We ran SCAN on Ru2SiV (Fm-3m, No. 225) and found that its calculated Eg is 0.00 eV.
When zinc-blende AsB is calculated with DFT-r2SCAN, the bulk elastic modulus is 140 GPa. In the lab, AsB (F-43m) shows a bulk modulus of 148 GPa (cubic).
When zinc-blende SeZn is calculated with BLYP, the a-axis length is 5.843 Å. In the lab, it shows a = 5.666 Å (zincblende (B3)).
When BiClCu3O8Se2 (Pmmn, No. 59) is calculated with HSE06+D3, the volume per atom is 14.4 A^3/atom. When it is measured, the volume is 14.73 Å³/atom (diffraction).
When α-IrNa2O3 is calculated with r²SCANh, the calculated Eg is 0.71 eV. In the lab, it shows a band gap of 0.34 eV (monoclinic layered honeycomb, single crystal, 130 K, angle-integrated photoemission with in-situ potassium deposition).
When L12 Pt3Y is calculated with DFT-r2SCAN, the formation energy from the elements is -1.06 eV per atom. When Pt3Y (Pm-3m) is measured, the formation enthalpy is -347.6 kJ/mol (direct synthesis calorimetry).
When H3NaO6Se2 (P2_1/c, No. 14) is calculated with PBE+D3, the formation energy from the elements is -1.08 eV per atom. As measured, it has a formation enthalpy of -1316.6 kJ/mol (single crystal, 298.15 K, solution/reaction calorimetry).
We ran PBE0 on columbite MgNb2O6 and found that its static relative permittivity is 21.6. When it is measured, the static permittivity is 21 (ceramic, 298 K).
When InPS4 (I-4, No. 82) is calculated with PBE+D3, the calculated Eg is 2.27 eV. When it is measured, the band gap is 3.44 eV.
We ran r²SCAN+D4 on PbFe12O19 (P63/mmc) and found that its a-axis length is 5.878 Å and its c-axis length is 22.921 Å. Experimentally, it has a = 5.877, c = 23 Å (magnetoplumbite).
When omeiite (As2Os) (Pnnm, No. 58) is calculated with AM05, the volume per atom is 16.7 A^3/atom. Measurements on As2Os (Pnnm) find a volume of 16.66 Å³/atom (298 K, diffraction).
We ran DFT-HSE06 on InP2Se6Tl (P-1, No. 2) (at the r2SCAN+rVV10 geometry) and found that its calculated Eg is 2.17 eV.
When ZrSnS3 (Pnma) is calculated with BLYP (remark: it relaxed far from the starting structure), the highest Γ-point phonon frequency including LO-TO splitting is 309 cm-1.
When CdCl2-type Cl2Mn is calculated with revTPSS, the formation energy from the elements is -1.14 eV per atom. As measured, Cl2Mn (R-3m) has a formation enthalpy of -481 kJ/mol (trigonal, 298 K).
We ran r²SCAN-L on AuHf2 (I4/mmm, No. 139) and found that its a-axis length is 3.237 Å and its c-axis length is 11.742 Å. Experimentally, AuHf2 (I4/mmm) has a = 3.231, c = 11.606 Å (C11b).
When In4Se3 (Pnnm) is calculated with r²SCAN+rVV10, the volume per atom is 27.7 A^3/atom.